Computed values

Within r²SCAN, Zr2TaC3 (space group P4/nmm) is found to have a formation enthalpy of -0.96 eV/atom.
Within PBEsol, Y2TeSeF2 (space group C2/m) (+1% biaxial (010) strain at constant perpendicular cell length) (remark: doubtful) is found to have a low-frequency dielectric constant of 21.7.
Within PBEsol0, RhKTe2 (space group R-3m) is found to have a calculated E_gap of 1.58 eV.
Within PBEsol+SOC, CrCuO2 (space group Cmcm) (at 6 gigapascals) is found to have a magnetic moment per atom of 0.00 μB per atom.
YBaNO (space group P4/mmm) was studied in r²SCAN, where its formation enthalpy equals -2.03 eV/atom.
Within HSE06, Ba2LaTaO6 (space group R-3) (+0.8% uniaxial strain along [1-100]) (remark: doubtful: the cells may differ in a second way, such as a distortion that only some of them made, so their differences needn't come from the stated change) is found to have a calculated E_gap of 5.11 eV.
Within GW (G0W0@HSE06), AlGaIn2Se4 (space group C2) is found to have a calculated E_gap of 2.16 eV.
Within SOGGA, CoNbO3 (space group R-3) is found to have a formation enthalpy of -1.82 eV/atom.
Cu2Ag (space group P6_3/mmc) was studied in LDA, where its density of states within about 0.2 eV of the Fermi energy equals 0.290 states/eV per atom.
Zr3TeSe2 (space group R32) was studied in r2SCAN+rVV10, where its formation enthalpy equals -1.38 eV/atom.
Al2CdTe4 (space group I422) was studied in rev-vdW-DF2 (remark: without LO-TO splitting), where its top zone-centre optical mode equals 332 cm⁻¹.
Within vdW-DF, MgNbVO2F8 (space group Cm) is found to have a cell volume per atom of 15.2 A^3/atom.
Within r2SCAN+rVV10+SOC, RbKCs2SeS (space group I2_12_12_1) (remark: doubtful: it includes the strain energy of another functional's geometry) is found to have a formation enthalpy of -1.26 eV/atom.
BaCaTe2 (space group R3m) was studied in r²SCAN, where its formation enthalpy equals -1.94 eV/atom.
Within r²SCAN, Al2In2N3As (space group Cm) is found to have an average distance d_avg from Al to the 3 nearest atoms of 1.939 Å.
Al3AgMg3Ge2 (space group P-62m) was studied in r²SCAN, where its cell volume per atom equals 18.1 A^3/atom.
CuCNTe (space group R3m) was studied in HSE06, where its calculated minimum vertical band gap equals 2.566 eV.
Within r²SCAN, TiO2(B) (space group C2/m) (shear strain of +0.75% between the [001] and [010] directions) is found to have a mean nearest-neighbour (NN) spacing of 1.850 Å, a smallest first-neighbour distance of titanium of 1.764 Å and a longest Ti–X distance (X = first-shell neighbor) of 2.132 Å.
Tl2SCl6 (space group Immm) was studied in PET-MAD-S 1.6 (machine-learned potential), where its min. optical phonon freq. at Γ (imag. as negative) equals 38.78 cm⁻¹.
Cd3S2Se (space group Immm) (at 1.5 gigapascals) was studied in CHGNet 0.3.0 (machine-learned potential), where its min. optical phonon freq. at Γ (imag. as negative) equals -56.67 cm⁻¹.
Within HSE06, RhRuBaP2 (space group I-4m2) is found to have a formation enthalpy of -1.18 eV/atom.
Within AM05, Ga2Ca3O6 (space group I4/mmm) is found to have a hole effective mass m_h* harmonically averaged over directions of 1.046 mₑ.
InNi2Ba2 (space group R-3m) (at 1 gigapascals) was studied in LDA, where its density of states within about 0.2 eV of the Fermi energy equals 0.778 states/eV per atom.
Within MACE-MPA-0 (machine-learned potential), SrCaTi2SnO8 (space group Cm) is found to have a highest zone-center phonon frequency of the computed cell of 635.1 cm⁻¹.
SnBr4 (space group P-43m) was studied in rev-vdW-DF2, where its cell volume per atom equals 36.0 A^3/atom. In the lab, SnBr4 (P21/c) shows a volume of 38.96 Å³/atom (diffraction).
AlAuHf (space group F-43m) was studied in GW (G0W0@r2SCAN), where its calculated minimum vertical band gap equals 1.254 eV.
ordered W0.25Mo0.75 (space group Immm) was studied in HSE03 (remark: without LO-TO splitting), where its top zone-centre optical mode equals 278 cm⁻¹.
Within HSE06, MnP-type PtSi (-2% strain applied along the [001] axis) is found to have a calculated E_gap of 0.00 eV. Experiment gives unstrained PtSi (B31, Pnma) a band gap of 0 eV (a metal, no gap).
Within HSE06, HfV2N (space group P4/nmm) is found to have a density of states within about 0.2 eV of the Fermi energy of 0.655 states/eV per atom.
AlWO4 (space group Cmmm) (biaxially strained by +2% in the (001) plane) was studied in r²SCAN, where its cell volume per atom equals 10.2 A^3/atom. Experimentally, unstrained AlWO4 (C2/m) has a volume of 9.78 Å³/atom (diffraction).
Within r²SCAN, SnCdPb2Te4 (space group R-3m) is found to have an effective mass of electrons of 0.13 mₑ.
Within HSEsol, Mg3Zn3S4Se2 (space group P3m1) (on the lattice of Cd3Zn3S4Se2) is found to have a calculated minimum vertical band gap of 2.494 eV.